{"compound": "TiMo2TaS8", "space_group": "Pmm2", "system": "neutral S vacancy (next to 2 Mo and 1 Ti), 24-atom cell", "method": "LDA", "DOS near E_F (about ±0.4 eV) [states/eV per atom]": 0.441}
{"compound": "trigonal Sr2MgH6", "space_group": "P-3m1", "method": "PBEsol", "unit cell dimension a [angstrom]": 5.412, "cell length c [angstrom]": 4.148, "experiment": "a = 5.561, c = 4.171 Å (293 K, powder diffraction)"}
{"compound": "W2SeTe3", "space_group": "P3m1", "system": "neutral W vacancy (next to 3 Se and 3 Te), 24-atom cell, from the pure elements", "method": "PBE", "remark": "doubtful: it includes the strain energy of another functional's geometry", "E_f [eV]": 2.96}
{"compound": "Ta3CN2", "space_group": "Cm", "method": "PBEsol", "unit cell dimension a [angstrom]": 7.676, "lattice parameter b [angstrom]": 2.958, "cell length c [angstrom]": 5.862, "ρ [g cm⁻³]": 14.91, "mean nearest-neighbor separation [angstrom]": 2.218, "cell angle beta (conventional cell) [deg]": 102.7}
{"compound": "monoclinic Ti2Sn3Se10", "space_group": "C2/m", "method": "r2SCAN+rVV10", "remark": "doubtful: it includes the strain energy of another functional's geometry", "E_form [eV/atom]": -0.73}
{"compound": "rock-salt NbC", "space_group": "Fm-3m", "system": "(001) surface, 9.0 Å film", "method": "PW91", "DOS near E_F (about ±0.2 eV) [states/eV per atom]": 0.405}
{"compound": "trigonal ZrTaS4", "space_group": "P-3m1", "method": "PBE+D3(BJ)", "DOS near E_F (about ±0.4 eV) [states/eV per atom]": 0.317}
{"compound": "monoclinic GaB2N2As", "space_group": "Cm", "system": "(010) face, thickness t = 7.5 Å", "method": "PBE+D3(BJ)", "VBM depth below vacuum [eV]": 5.01}
{"compound": "Co3NiSi8", "space_group": "Cmmm", "system": "neutral Co vacancy (site 2 of 2), 24-atom cell, from the pure elements", "method": "MACE-MPA-0 (machine-learned potential)", "E_f [eV]": 2.86}
{"compound": "AuAg3", "system": "(0001) thin film, ca. 9 Å thick, outermost silver exchanged for palladium", "method": "PBEsol", "mean nearest-neighbor separation [angstrom]": 2.789, "thickness t measured between outermost atomic centres [angstrom]": 6.972, "substituent–host nearest-neighbor distance in the film [angstrom]": 2.777}
{"compound": "BaSnPCl", "space_group": "R3m", "system": "sheet, 1 layer", "method": "rev-vdW-DF2", "remark": "doubtful", "EA [eV]": 3.86}
{"compound": "InTe", "system": "freestanding sheet", "method": "PBEsol", "VBM depth below vacuum [eV]": 5.47}
{"compound": "Ti4CN", "space_group": "I-4m2", "system": "(100) surface, 4.2 Å film", "method": "PBEsol", "DOS near E_F (about ±0.2 eV) [states/eV per atom]": 0.803}
{"compound": "tetragonal W2NiAl5", "space_group": "P4/mmm", "system": "neutral Al-on-W antisite (next to 8 Al and 4 Ni), cell size N_atoms = 32", "method": "PBEsol", "mean outward displacement of first-shell atoms from the defect site [angstrom]": -0.014, "greatest distance moved by any host atom [angstrom]": 0.127}
{"compound": "tetragonal Ta2Co", "space_group": "I4/mcm", "system": "(101) face, thickness t = 7.6 Å", "method": "PBEsol", "DOS near E_F (about ±0.2 eV) [states/eV per atom]": 1.120}
{"compound": "monoclinic Si4Ge3Sn", "space_group": "Pm", "system": "Bi incorporated on the Ge sublattice (next to 2 Ge and 2 Si), x_Bi = 16.7%", "method": "PBE", "unit cell dimension a [angstrom]": 6.668, "lattice parameter b [angstrom]": 4.103, "cell length c [angstrom]": 7.140, "average nearest-neighbor distance at the 4-coordinate dopant site [angstrom]": 2.712, "atomic volume change ΔΩ/Ω_0 [%]": 4.322}
{"compound": "orthorhombic SnSiO4", "space_group": "Cmmm", "method": "LDA", "shear modulus (VRH average) [GPa]": 142.5, "Young's modulus (Voigt–Reuss–Hill average) [GPa]": 358.9}
{"compound": "cubic SiSn", "space_group": "F-43m", "system": "neutral interstitial Sn, 32-atom supercell, Sn-rich conditions", "method": "PBEsol", "E_f [eV]": 2.77}
{"compound": "tetragonal Co2NiSi6", "space_group": "I4/mmm", "system": "(100) face, thickness t = 7.5 Å", "method": "PBEsol", "work function Φ [eV]": 5.08}
{"compound": "1T-TaSe2", "system": "freestanding sheet, 3-layer stack", "method": "r2SCAN", "DOS near E_F (about ±0.2 eV) [states/eV per atom]": 0.481}
{"compound": "2H-WSSe", "space_group": "P63mc", "method": "HSE06", "calculated bandgap energy [eV]": 1.29, "experiment": "WSSe (P3m1): optical gap 1.9 eV (film, 1 layer, 0 K, photoluminescence)"}
{"compound": "monoclinic InScO3", "space_group": "C2/m", "method": "PBEsol", "calculated bandgap energy [eV]": 2.86}
{"compound": "orthorhombic Al2Ga2P3As", "space_group": "Amm2", "method": "PBE", "Ga4P3As–Al4P3As mixing energy (Amm2 endmembers as reference) [meV/atom]": 2.345}
{"compound": "orthorhombic HfPtSi", "space_group": "Pnma", "system": "Ni incorporated on the Pt sublattice, 1-in-8 replacement", "method": "SevenNet-l3i5 (machine-learned potential)", "substitutional energy [eV]": 0.65}
{"compound": "rhombohedral TiNbC2", "space_group": "R-3m", "system": "(11-20) face, thickness t = 4.6 Å", "method": "PBE", "remark": "doubtful: it includes the strain energy of another functional's geometry", "surface energy σ [J/m^2]": 3.52}
{"compound": "K2NaCoF6", "space_group": "F-43m", "method": "PBE+U", "maximum site-projected spin moment [μ_B]": 3.235}
{"compound": "rhombohedral Si3C", "space_group": "R3m", "system": "(11-20) face, thickness t = 9.9 Å", "method": "WC", "DOS near E_F (about ±0.2 eV) [states/eV per atom]": 0.294}
{"compound": "c-BN", "system": "(110) face, thickness t = 11.5 Å", "method": "PBE", "calculated lowest direct bandgap [eV]": 2.933, "experiment": "BN (hexagonal (layered), P63/mmc): smallest direct gap 6.42 eV (film, 300 K, photocurrent excitation spectroscopy)"}
{"compound": "trigonal Mg2ZnO3", "space_group": "P-3m1", "system": "neutral O vacancy defect (next to 6 Mg), +1.2% biaxial strain in the (0001) plane (cubic {111}), 24-atom supercell", "method": "PBE", "remark": "doubtful", "calculated maximum gap around the Fermi energy [eV]": 1.010}
{"compound": "GeSi2O6", "space_group": "C222", "method": "PBEsol", "volume [A^3/atom]": 14.7}
{"compound": "hexagonal Ni7Si4", "space_group": "P-6m2", "method": "MACE-MPA-0 (machine-learned potential)", "bulk elastic modulus [GPa]": 180}
{"compound": "rhombohedral KCd4P3", "space_group": "R-3m", "system": "Ag incorporated on the Cd sublattice (3-fold site), -3% equibiaxial strain parallel to (0001), Ag doping level 6.25%", "method": "PBEsol", "remark": "doubtful", "cell spin magnetic moment [μ_B]": 0.420, "maximum site-projected spin moment [μ_B]": 0.036}